First-principles data

Q: What does r2SCAN give for In3AlAs2Sb2 in P3m1 (at 2 GPa)?
A: The theoretical VBM–CBM gap is 0.00 eV.

Task: estimate the LDA result for ordered Ru2CS0.5Se0.5 in P-6m2, no. 187.
Answer: theoretical VBM–CBM gap 0.00 eV

Q: What does LAK give for RbLi2SeCl in I4mm (on the lattice of CsLi2SeCl)?
A: The theoretical VBM–CBM gap is 3.26 eV.

Task: estimate the HSE06+D3(BJ) result for As2OSeS in P1 (-2.4% biaxial strain in the (010) plane).
Answer: theoretical VBM–CBM gap 1.25 eV

Task: estimate the HSE06 result for Fe2Na2OTe2 in I4/mmm, no. 139 (remark: doubtful).
Answer: theoretical VBM–CBM gap 1.30 eV

Q: What does revPBE0 give for β-HfBaP2O8?
A: The theoretical VBM–CBM gap is 7.03 eV.

Q: What does HSE06 give for RbTl3S2 in P-4m2, no. 115 (at 0.5 GPa) (remark: doubtful)?
A: The theoretical VBM–CBM gap is 0.40 eV.

Task: estimate the HSE06 result for Cs2Rb2BeAsP in R3m (+0.75% biaxial strain in the (0001) plane).
Answer: theoretical VBM–CBM gap 1.41 eV

Task: estimate the HSE06+D3 result for SbSeCl in C2/m (+2% biaxial strain in the (100) plane).
Answer: theoretical VBM–CBM gap 1.46 eV

Task: estimate the HSE06 result for ordered Mg0.4Cd0.6S0.4Te0.6 in Imm2, no. 44.
Answer: theoretical VBM–CBM gap 1.71 eV

Task: estimate the r²SCAN50 result for In6NP4As in P3m1 (at 1 GPa).
Answer: theoretical VBM–CBM gap 1.98 eV

Task: estimate the rVV10 result for Ge4MgSSe4 in R3m, no. 160.
Answer: theoretical VBM–CBM gap 0.48 eV

Q: What does HSEsol give for CMo2 in P-3m1, no. 164?
A: The theoretical VBM–CBM gap is 0.00 eV.
Experimentally, CMo2 (hexagonal, L'3 type, P63/mmc) has a band gap of 0 eV (a metal, no gap).

Task: estimate the r2SCAN result for MgCaBaTe3 in Cmcm, no. 63 ((100) in-plane biaxial strain of -3%).
Answer: theoretical VBM–CBM gap 1.73 eV

Q: What does r2SCAN give for Sc3Zn2Cd in P4/mmm (on the lattice of Sc3Zn2In)?
A: The theoretical VBM–CBM gap is 0.00 eV.

Q: What does HSE06+D3(BJ) give for ordered CaOBr0.5Cl0.5 in C2/m, no. 12?
A: The theoretical VBM–CBM gap is 5.23 eV.

Q: What does DD-RSH-CAM give for YCu2ScO4 in P-3m1, no. 164?
A: The theoretical VBM–CBM gap is 4.80 eV.

Q: What does HSEsol give for Zn3Cu2O5 in R3m, no. 160?
A: The theoretical VBM–CBM gap is 0.00 eV.

Q: What does HSE06 give for LiZrRuAs in F-43m (on the lattice of LiZrRuSb)?
A: The theoretical VBM–CBM gap is 0.67 eV.

Q: What does revTPSS give for BaRuPb2O6 in R-3?
A: The theoretical VBM–CBM gap is 0.00 eV.

Task: estimate the DD-r²SCANH result for B4Sb3As in P-43m.
Answer: theoretical VBM–CBM gap 1.31 eV

Task: estimate the PBE0@PBE result for ordered Mg0.5Hg0.5S in P-4m2, no. 115.
Answer: theoretical VBM–CBM gap 2.81 eV

Task: estimate the LDA result for cubic ZnO2 ((110) in-plane biaxial strain of +1%).
Answer: theoretical VBM–CBM gap 2.10 eV
Experimentally, ZnO2 (Pa-3) has a band gap of 4.5 eV (nanostructure, optical measurement).

Q: What does GW (G₀W₀@HSE06) give for TiZrGeS6 in P3m1, no. 156?
A: The theoretical VBM–CBM gap is 1.23 eV.